DFT results

Q: What does DFT-PBE give for CoO2H in Pnnm, no. 58?
A: The calculated band gap is 0.57 eV.

Task: estimate the DFT-PBE result for LiIr in Pm-3m.
Answer: modulus of elasticity in shear 37 GPa and modulus of elasticity 103 GPa

Q: What does r²SCANh give for K4TiMn2As4 in I-42m, no. 121?
A: The magnetization M is 0.00 Bohr magnetons per atom.

Task: estimate the hybrid DFT (HSE06) result for Cs3RbSn4 in Cc, no. 9.
Answer: calculated smallest valence-to-conduction band separation at the same k-point 1.53 eV

Task: estimate the r²SCAN+rVV10 result for RbSrCl3 in I4mm, no. 107.
Answer: theoretical density 3.33 g/cc and cohesive energy of the solid 3.82 eV per atom

Task: estimate the hybrid DFT (HSE06) result for AgSbP2Se6 in P-31c, no. 163.
Answer: calculated band gap 1.62 eV

Q: What does DFT-PBE give for BeO in P63/mmc, no. 194?
A: The atomic volume is 9.6 Å³/atom.
In experiments on BeO (P63mc), the volume is 6.90 Å³/atom (diffraction).

Q: What does DFT (r2SCAN) give for GaRuO4 in I41md?
A: The E_f is -1.47 eV per atom.

Q: What does AFQMC on cohesion (with the RPA's size correction) give for zinc-blende BeS in F-43m?
A: The E_coh (AFQMC) is 4.59 eV per atom and the fraction of the cohesive energy due to electron correlation is 27 %.
When BeS (F-43m) is measured, the cohesive energy is 824 kJ/mol (heats of formation).

Q: What does DFT (r2SCAN) give for Fe2VGa in Fm-3m, no. 225 (NSP calculation)?
A: The atomic volume is 11.3 Å³/atom.

Task: estimate the DFT (r2SCAN) result for Mn2Th4As3N4 in I4/mmm, no. 139.
Answer: maximum atomic magnetic moment μ_max 3.84 Bohr magnetons, saturation magnetisation μ_0M_s 0.00 T, abs(P(EF)) 0.0 % and min(E_non-FM) − EFM -461 meV per magnetic atom

Q: What does r²SCAN+U give for Fe2O3 in Pnma, no. 62?
A: The magnetization M is 0.00 Bohr magnetons per atom.
As measured, Fe2O3 (maghemite (γ)) has a saturation moment per atom of 0.476 μB (0 K).

Q: What does r²SCAN+U give for VO in P3m1, no. 156?
A: The atomic volume is 10.2 Å³/atom.
When VO (Fm-3m) is measured, the volume is 8.57 Å³/atom (diffraction).

Task: estimate the hybrid DFT (HSE06) result for cubic CsVF3.
Answer: calculated smallest valence-to-conduction band separation at the same k-point 5.00 eV and theoretical density 5.06 g/cc

Task: estimate the DFT (r2SCAN) result for Fe3O3(OH)2 in P21/m, no. 11 (element: Fe).
Answer: ⁵⁷Fe IS range over all sites 0.36 mm/s and ⁵⁷Fe quadrupole splitting 1.42 mm/s

Q: What does DFT (r2SCAN) give for GdAgSn2 in P4/mmm, no. 123?
A: The modulus of elasticity in shear is 29 GPa and the modulus of elasticity is 77 GPa.

Task: estimate the DFT (r2SCAN) result for Pd6PbBi in P4/mmm, no. 123.
Answer: E_f -0.27 eV per atom

Q: What does r²SCAN+U give for NaNiO2 in Imma (remark: the magnetic order is undecided)?
A: The magnetization M is 0.17 Bohr magnetons per atom.

Task: estimate the r²SCAN+rVV10 result for NbOBr2Cl in C2, no. 5.
Answer: atomic volume 25.2 Å³/atom

Task: estimate the a learned potential, quasi-harmonic to first order, on a structure that the potential relaxed and DFT didn't result for NaAlS2 in R-3m, no. 166.
Answer: average linear thermal expansion coefficient at 300 K (machine-learning potential) 15.0 ppm/K, mean Grüneisen constant at 300 K using a machine-learned force field 1.43, MLIP-predicted isochoric thermal pressure coefficient at 300 K 2.96 MPa/K, lattice thermal expansion coefficient (1/a)(da/dT) at 300 K with an ML potential 11.9 ppm/K, linear thermal expansivity parallel to b at T = 300 K (machine-learned force field) 11.9 ppm/K and axial thermal expansivity (1/c)(dc/dT) at 300 K from an ML potential 21.2 ppm/K

Task: estimate the DFT-PBE result for SmTe2 in I4/mmm, no. 139 (remark: 4f moments left out).
Answer: magnetization M 0.00 Bohr magnetons per atom

Q: What does r²SCAN+rVV10 give for HgAu2O2 in P41212, no. 92?
A: The K0 is 69 GPa.

Task: estimate the DFT-PBE result for ilmenite NaSbO3 in R-3.
Answer: atomic volume 13.7 Å³/atom
Experimentally, it has a volume of 12.92 Å³/atom (diffraction).

Task: estimate the hybrid DFT (HSE06) result for KLiSO4 in P63.
Answer: calculated smallest valence-to-conduction band separation at the same k-point 7.36 eV